{"compound": "Rh₆Sn₅B₂", "space_group": "P-62m, #189", "method": "r²SCAN", "atomic volume [Å³ per atom]": 16, "experiment": "volume = 15.92 Å³/atom (diffraction)"}
{"compound": "CaMgSn2O6", "space_group": "R3", "method": "r²SCAN", "atomic volume [Å³ per atom]": 12}
{"compound": "TaFeSb", "space_group": "P6₃mc, #186", "method": "r²SCAN", "atomic volume [Å³ per atom]": 18}
{"compound": "Li3SrGeN2", "space_group": "P21/m", "method": "r2SCAN+rVV10", "atomic volume [Å³ per atom]": 13}